Q: What does rVV10 give for PbZr2GeS6Se2 (space group Cm, monoclinic)?
A: The computed Eg^dir is 0.777 eV.

Task: estimate the DD-r2SCANH result for rock-salt barium oxide ((001) biaxial strain, ε = -1%).
Answer: computed Eg^dir 4.078 eV
Experiment gives unstrained BaO (NaCl type, Fm-3m) a smallest direct gap of 3.98 eV (single crystal, 2 K, direct gap at X point).

Task: estimate the DD-RSH-CAM result for Ag3NaK2Sb2 (space group R-3m, rhombohedral).
Answer: computed Eg^dir 1.601 eV

Task: estimate the LDA result for H2HgNCl (space group Pmma) (+1% uniaxial strain along [010]).
Answer: computed Eg^dir 2.803 eV

Q: What does HSE06 give for ScAgGeO4 (space group I-4, tetragonal)?
A: The computed Eg^dir is 4.035 eV.

Task: estimate the r2SCAN+D3(BJ)-ATM result for Li5PS (space group P4/mmm, tetragonal) (+0.8% uniaxial strain parallel to [001]).
Answer: computed Eg^dir 2.547 eV

Q: What does HSE06 give for chalcopyrite zinc tin phosphide (space group I-42d, tetragonal) (uniaxial ε_[001] = +1.6%, ε⊥ = 0)?
A: The computed Eg^dir is 1.554 eV, the strain energy Es is 2.064 meV/atom and the longitudinal stress in uniaxial tension (+) or compression (−) is 1.795 GPa.
Measurements on unstrained ZnSnP2 (I-42d) find a band gap of 1.68 eV.

Task: estimate the GW (G₀W₀@HSE06) result for TiAl2MgO6 (space group R3, rhombohedral) (-3.6% uniaxial strain parallel to [0001]).
Answer: computed Eg^dir 6.235 eV

Q: What does HSE06 give for RbIrSe2 (space group R-3m) (on the lattice of KIrSe2)?
A: The computed Eg^dir is 2.164 eV.

Task: estimate the RS-DDH result for pyrite-type GeN2 ((001) biaxial strain, ε = +1%).
Answer: computed Eg^dir 4.095 eV

Q: What does TASK give for ordered ZrS0.5Se1.5 (space group P-1, triclinic)?
A: The computed Eg^dir is 1.188 eV.

Q: What does DD-r2SCANH+SOC give for TiAg2Cs2Se4 (space group C222, orthorhombic)?
A: The computed Eg^dir is 3.302 eV.

Q: What does r2SCAN give for SrAl2C2 (space group P-3m1) (+1.6% biaxial strain in the (0001) plane)?
A: The computed Eg^dir is 1.729 eV.

Task: estimate the HSE06 result for ZnTe (zinc telluride) (space group P6_422, hexagonal).
Answer: computed Eg^dir 1.279 eV
Measurements on ZnTe (F-43m) find a band gap of 2.26 eV.

Task: estimate the SCAN0 result for CuMgP (space group P6_3mc, hexagonal).
Answer: computed Eg^dir 2.093 eV

Task: estimate the HSE06 result for CoCs2S2F (space group P-3m1, trigonal) (+2.25% uniaxial strain parallel to [0001]).
Answer: computed Eg^dir 2.280 eV, strain energy Es 3.231 meV/atom and longitudinal stress in uniaxial tension (+) or compression (−) 2.086 GPa

Q: What does PBEsol give for Cu2BaGeS3Se (space group P1, triclinic) ((100) biaxial strain, ε = +2%)?
A: The computed Eg^dir is 0.887 eV.

Task: estimate the DD-RSH-CAM result for ZnSnF6 (zinc hexafluorostannate) (space group R-3, rhombohedral).
Answer: computed Eg^dir 10.76 eV

Q: What does r2SCAN give for K2NiF4-type barium orthostannate (-0.5% uniaxial strain parallel to [001])?
A: The computed Eg^dir is 3.794 eV.

Task: estimate the TASK result for AgInBr4 (space group I-4) (at 3 GPa).
Answer: computed Eg^dir 3.341 eV

Task: estimate the LDA result for ZnBa2O3 (space group Immm, orthorhombic).
Answer: computed Eg^dir 0.865 eV

Task: estimate the MN12-SX result for RuZrLiAs (space group F-43m, cubic).
Answer: computed Eg^dir 2.048 eV

Q: What does DD-r2SCANH give for Ga2Ca3O6 (space group I4/mmm, tetragonal) (under 6 GPa pressure)?
A: The computed Eg^dir is 5.696 eV.

Task: estimate the HSE06 result for bromellite (beryllium oxide) ((10-10) biaxial strain, ε = -2%).
Answer: computed Eg^dir 9.872 eV
As measured, unstrained BeO (P63mc) has a band gap of 10.6 eV.